DFT results

Calculations on Cd3 Cu1 Rb1 S4 (R3m) with r2SCAN yield a calculated density of 4.65 g/cm3, a ΔE vs. competing phases of 34 meV atom⁻¹ and a cohesive energy of 2.99 eV per atom. Calculations on Ca1 K2 Se5 Y2 (R3m) (compare: mixture) with RPBE against the same mixture yield a RPBE formation energy with respect to the mixture of competing phases of 36 meV atom⁻¹. With r2SCAN, we obtain for Cu2 K1 P1 (R-3m) a calculated density of 3.32 g/cm3, a ΔE vs. competing phases of 78 meV atom⁻¹ and a cohesive energy of 3.25 eV per atom. Measurements on Ca1 N2 Ti1 (Pmmn) find a volume of 13.41 Å³/atom (293 K, diffraction). Calculations on Ca1 N2 Ti1 (Pmmn) with r2SCANh yield an atomic volume of 13 Å^3/atom. With r2SCAN, we obtain for B2 Co3 Y1 (P6/mmm) (no spin) a calculated density of 7.46 g/cm3, a cohesive energy of 5.50 eV per atom and a total density of states (TDOS) at E<sub>F</sub> of 0.55 per eV per atom. Calculations on N2 Na1 Ta1 (R-3m) with r2SCAN yield a heat of formation of -1.1 eV per atom. Calculations on As2 Ba1 P1 (C2/m) with r2SCAN+rVV10 yield a calculated energy band gap of 0.6 eV. Calculations on Ba3 O7 Si2 (C2) with HSE06 yield an atomic volume of 16 Å^3/atom. Calculations on Li1 Nb1 S4 Sr1 (I-4) with PBE yield a calculated density of 2.95 g/cm3, a ΔE vs. competing phases of 57 meV atom⁻¹ and a cohesive energy of 4.55 eV per atom. With r2SCAN, we obtain for B2 Co3 Nb1 (P6/mmm) a bulk modulus B<sub>0</sub> of 292 GPa. Measurements on Li2B6O10 (Pna21) find a formation enthalpy of -1113.7 kcal/mol (polycrystal, 298 K, solution calorimetry). Calculations on B3 Li1 O5 (Amm2) with HSE06 yield a heat of formation of -2.3 eV per atom. Calculations on orthorhombic BaVS<sub>3</sub> with HSE06+D3 yield a heat of formation of -1.7 eV per atom.